Q: What does DFT-HSE06 give for CuTe2Br in P2_1/c?
A: The calculated direct band gap is 1.58 eV.
In the lab, it shows an optical gap of 1.2 eV (single crystal, 298 K, spectral reflectance).

Q: What does DFT-r2SCAN give for BaAgSb in P6_3/mmc?
A: The calculated direct band gap is 0.76 eV.

Task: estimate the DFT-HSE06 result for KIrTe2 in R-3m.
Answer: calculated direct band gap 1.73 eV

Task: estimate the DFT-HSE06 result for TlAlSi2P4 in P-42m.
Answer: calculated direct band gap 1.68 eV

Q: What does DFT-HSE06 give for ZnInAlSe4 in I-4?
A: The calculated direct band gap is 2.46 eV.

Task: estimate the DFT-HSE06 result for GaAl3O6 in Pna21.
Answer: calculated direct band gap 5.88 eV
Experiment gives GaAl3O6 (alloy, R-3c) a band gap of 7.88 eV (film, XPS energy-loss onset).

Task: estimate the DFT-HSE06 result for TlTaF6 in R-3.
Answer: calculated direct band gap 6.31 eV

Q: What does DFT-HSE06 give for LaBO3 in Pnma?
A: The calculated direct band gap is 6.72 eV.

Q: What does r²SCAN+rVV10 give for Na2CdCl4 in Pbam?
A: The calculated direct band gap is 4.39 eV.

Q: What does DFT-HSE06 give for RbCuH2 in P4/mmm?
A: The calculated direct band gap is 2.99 eV.

Q: What does DFT-HSE06 give for portlandite Ca(OH)2?
A: The calculated direct band gap is 6.13 eV.

Q: What does DFT-HSE06 give for Tl2Tc3Se6 in C2/c?
A: The calculated direct band gap is 1.54 eV.

Q: What does HSE06+D3 give for Pb2LaO3I in P4/nmm?
A: The calculated direct band gap is 2.43 eV, the density is 8.14 g cm⁻³ and the signed distance to the hull of all other phases (positive above) is 33 meV atom⁻¹.

Task: estimate the DFT-HSE06 result for Hg3S2F2 in I213.
Answer: calculated direct band gap 3.38 eV

Q: What does DFT-HSE06 give for Be2PoTe in R3m?
A: The calculated direct band gap is 3.05 eV.

Q: What does DFT-HSE06 give for Cd2As3Cl in C2/c?
A: The calculated direct band gap is 1.98 eV.

Q: What does DFT-HSE06 give for YOF in R-3m?
A: The calculated direct band gap is 6.76 eV.
Experimentally, it has a band gap of 7.2 eV (powder).

Q: What does DFT-HSE06 give for Ba2AsI in R-3m?
A: The calculated direct band gap is 1.81 eV.

Task: estimate the HSE06+D3 result for Cd2SnS4 in I-42m.
Answer: calculated direct band gap 2.70 eV, density 4.43 g cm⁻³ and signed distance to the hull of all other phases (positive above) 50 meV atom⁻¹

Task: estimate the DFT-HSE06 result for chalcopyrite ZnSnP2.
Answer: calculated direct band gap 1.73 eV
When it is measured, the band gap is 1.66 eV.

Task: estimate the r²SCAN+rVV10 result for CsCdPO4 in P31c.
Answer: calculated direct band gap 3.76 eV

Q: What does DFT-HSE06 give for Hg(NO3)2 in Ccce?
A: The calculated direct band gap is 3.57 eV.

Task: estimate the HSE06+D3 result for Ba2ScO3I in P4/nmm.
Answer: calculated direct band gap 4.33 eV, density 5.78 g cm⁻³ and signed distance to the hull of all other phases (positive above) -2 meV atom⁻¹

Q: What does DFT-HSE06 give for Mg3BN3 in P6_3/mmc?
A: The calculated direct band gap is 2.54 eV.